At the isotropic Eliashberg theory in r2SCAN level, LiZn2GeO4 in I-42m (spin-orbit: if heavy) shows a superconducting transition temperature from isotropic Eliashberg theory of 8.0 K.
At the BSE on r2SCAN level, Ca2(O2)F2 in C2/c shows an O K-edge XLD of 10.17 Mb and an energy of the first O K-edge peak below the conduction band minimum (BSE) of 5.5 eV.
According to DFT (PBEsol), LiGaTi2O6 in Cm (remark: without LO-TO splitting) has a highest optical phonon frequency at Γ of 733 cm-1.
At the rev-vdW-DF2 level, rhombohedral ScZr2N2S2 in No. 166 shows a calculated band gap of 0.00 eV.
According to DFT (r2SCAN), CeS in Fm-3m has a highest magnetic moment on any atom of 1.03 Bohr magnetons, a saturation magnetization of 0.00 T, a magnitude of the spin polarization at the Fermi level of 0.00 % and a magnetic energy difference ΔE = E_other − E_FM (lowest-energy other order) of -13 meV per magnetic atom. When it is measured, the ordered moment is 0.57 μB (for Ce).
According to r2SCAN+rVV10, monoclinic Na2ZnSiS4 in No. 7 has a heat of formation of -1.11 eV/atom.
According to DFT (r2SCAN), monoclinic Cs4Hg3Zn3Ge2Se12 in No. 5 has a total magnetic moment per atom of 0.00 μB/atom.
According to DFT (r2SCAN), a (001)-oriented monoclinic BeGa2O4 surface in No. 11 has an E_surf of 0.91 J/m².
At the r2SCAN+U, with independent particles level, Ti2NbO6 in C2/m shows a k_film(248 nm) of 1.53 and an index of refraction of the film at 248 nm of 2.26.
According to hybrid DFT (HSE06), rhombohedral YZnAsO in No. 166 has a min[E_CB2(k) − E_CB1(k)] for k near the CBM (HSE06, up to 5 eV) of 0.69 eV and a limited conduction-band DOS effective mass from HSE06 of 0.38 m_0.
At the linear response in r2SCAN level, Zr4Tc in I4/m (spin-orbit: if heavy) shows an electron-phonon coupling parameter λ_el-ph of 0.71.
According to DFT (r2SCAN), orthorhombic CoNiPtSi6 in No. 44 has an atomic volume of 13.7 Å^3/atom.
According to r2SCAN+rVV10, triclinic DyInI3Br in No. 2 has a B_0 of 11 GPa.
At the DFT (r2SCAN) level, tetragonal LiZr2ON2 in No. 139 shows a B_0 of 221 GPa.
According to r2SCAN+U, hexagonal RbNaMo2O4 in No. 194 has an atomic volume of 13.2 Å^3/atom.
According to DFT (r2SCAN), the (001) surface plane of orthorhombic aluminum arsenide (AlAs) in No. 55 has an E_surf of 0.77 J/m².